Calculated properties

* Na2NdPmTe4 (P2/m): r2SCAN+rVV10 average volume per atom 33 Å³/atom
* K₂USbO₆ (Fm-3m): r2SCAN+U average volume per atom 14 Å³/atom
* PrCoGe (P4/nmm): r2SCAN meta-GGA average volume per atom 21 Å³/atom; vs experimental value: volume = 19.67 Å³/atom (diffraction)
* C₃Se₂Cl₄ (P2₁/m): r2SCAN+rVV10 average volume per atom 21 Å³/atom